Computed values

Cu2Sc2S3Se (C2, #5) (-3% axial strain in the [100] direction) was studied in PBEsol, where its calculated VBM–CBM gap equals 1.08 eV.
Ca2AlTaO6 (I4/m) (at 12 GPa) was studied in MACE-MPA-0 (machine-learned potential), where its cell volume per atom equals 10.8 A^3/atom.
SnGe3 (P-4m2) (P-4m2 order) was studied in PBE, where its lattice parameter a equals 4.229 Å, its c lattice constant equals 6.014 Å, its density equals 5.195 g cm⁻³ and its mean nearest-neighbour (NN) spacing equals 2.566 Å.
Within PBE, Al3AsSb2 (P3m1, #156) (-2% (10-10) biaxial strain) is found to have a directional harmonic mean hole mass ⟨1/mh*⟩⁻¹ of 0.196 m_e.
rhombohedral BaTiO3 (R3m, #160) (under 6 GPa) was studied in CHGNet 0.3.0 (machine-learned potential), where its cell volume per atom equals 12.9 A^3/atom. In experiments on BaTiO3 (R3m) at ambient pressure, the volume is 12.84 Å³/atom (diffraction).
Within AM05, HfNbO4 (Cmmm, #65) is found to have a calculated VBM–CBM gap of 0.00 eV.
Co20Al3C6 (Fm-3m, #225) was studied in PBE, where its maximum spin magnetic moment on a single atom equals 1.130 Bohr magnetons.
Within PET-OMAD-S+D3(BJ) (machine-learned potential), Sn3S4Se2 (Cm, #8) is found to have a cell volume per atom of 21.9 A^3/atom.
Within PET-OMat-S (machine-learned potential), TaNb2P3 (Cm, #8) (remark: without LO-TO splitting) is found to have a maximum zone-center phonon frequency (no LO-TO splitting) of 406 cm⁻¹.
phenacite-type Ge3N4 was studied in LDA, where its energy relative to the I-43d phase equals -39.79 meV/atom.
Sr4ZrHf3O12 (Pmmm, #47) (under 2 GPa) was studied in PBE, where its calculated VBM–CBM gap equals 3.74 eV.
BaMoP2O8 (C2/m, #12) was studied in LDA (remark: doubtful), where its near-Fermi-level density of states (DOS, window half-width ≈ 0.4 eV) equals 0.264 states/eV per atom and its spin polarization P close to the Fermi level equals 90.22 %.
CuFe (P-6m2) (-3% biaxial strain in the (10-10) plane) was studied in PBE, where its near-Fermi-level density of states (DOS, window half-width ≈ 0.2 eV) equals 0.734 states/eV per atom, its Fermi velocity averaged over the Fermi surface equals 3.837 10⁵ m/s, its spin polarization P close to the Fermi level equals -40.64 %, its maximum spin magnetic moment on a single atom equals 2.414 Bohr magnetons, its energy relative to the unstrained structure equals 12.72 meV/atom and its average in-plane stress (tensile positive) equals -6.906 GPa. In experiments on unstrained Fe0.5Cu0.5 (alloy, Fm-3m), the ordered moment is 2.35 μB (for Fe, low-temperature saturation magnetization).
Sc2InGaO6 (P1, #1) (P1-type order, 57% pairs of dissimilar atoms) was studied in HSE06 (remark: doubtful: it includes the strain energy of another functional's geometry), where its E_rel (reference: Cm ordering, 29% unlike pairs) equals -11.33 meV/atom.
CdZnSe2 (P3m1, #156) (under 6 GPa) was studied in PBEsol, where its CBM effective mass equals 0.09 m_e.
Ba3ZrRuSnO9 (Amm2, #38) was studied in PBE, where its total magnetic moment per atom equals 0.14 μB per atom.
Within PBEsol, MgZnO2 (P3m1) (-1.5% uniaxial strain along [0001]) is found to have a lowest optical phonon frequency at Γ (imaginary shown as negative) of 133.2 cm⁻¹ and a direction-averaged optical dielectric constant of 3.807.
Within r²SCAN, Na2Cr2SnO6 (C2/m, #12) is found to have a total magnetic moment per atom of 0.55 μB per atom.
Within PBE, TaNbN2 (Cm, #8) is found to have a ΔHf of -1.17 eV/atom.
Within HSE06, Hf2NbTiO8 (I-42m) is found to have a calculated VBM–CBM gap of 2.17 eV.
Ba2ZrSnO6 (P4/mmm, #123) was studied in PBE, where its cell volume per atom equals 14.9 A^3/atom.
K2PO3F (Pnma, #62) was studied in PBEsol (remark: doubtful), where its directional harmonic mean hole mass ⟨1/mh*⟩⁻¹ equals 3.554 m_e.
Within LDA, ilmenite NaSbO3 (-1% (0001) biaxial strain) is found to have a CBM effective mass of 0.38 m_e.
CaZrNi4Ge4 (C2/m, #12) was studied in PET-OMat-S (machine-learned potential), where its Hill-averaged shear modulus GH equals 44.25 GPa and its VRH-averaged elastic modulus E equals 118.3 GPa.
Zr3N (R-3c, #167) was studied in LDA, where its DOS at the Fermi level equals 0.839 states/eV per atom.
cubic perovskite LaAlO3 (+4.5% (111) biaxial strain) was studied in PET-MAD-S 1.6 (machine-learned potential), where its lowest optical phonon frequency at Γ (imaginary shown as negative) equals 58.74 cm⁻¹.
Within TPSS, SiSn (Pm-3m, #221) (remark: doubtful: it includes the strain energy of another functional's geometry) is found to have a ΔHf of 0.41 eV/atom.
TaNbC2 (P3m1, #156) was studied in PBE, where its cell volume per atom equals 11.2 A^3/atom.
FePtPdNi (Pmmm, #47) (under 8 GPa) was studied in WC, where its total magnetic moment per atom equals 1.16 μB per atom.
Within PBE, Pt3NiGe2Si2 (Pm, #6) (+2.4% axial strain in the [010] direction) is found to have a near-Fermi-level density of states (DOS, window half-width ≈ 0.2 eV) of 0.292 states/eV per atom and a uniaxial normal stress (compression negative) of 3.094 GPa.
Within PBEsol, CuCd (Pm-3m) is found to have a density of 9.569 g cm⁻³, a mean nearest-neighbour (NN) spacing of 2.707 Å, a lattice parameter a of 3.126 Å and an avg. NN distance at the Cd site (8 neighbors) of 2.707 Å.
KYTi2O6 (P4/mmm, #123) (under 3 GPa) was studied in PBE, where its lattice parameter a equals 3.877 Å, its c lattice constant equals 7.734 Å, its density equals 4.567 g cm⁻³, its mean nearest-neighbour (NN) spacing equals 2.085 Å, its shortest Ti–X distance (X in the first shell) equals 1.922 Å and its first-shell Ti bond distance (max.) equals 1.954 Å.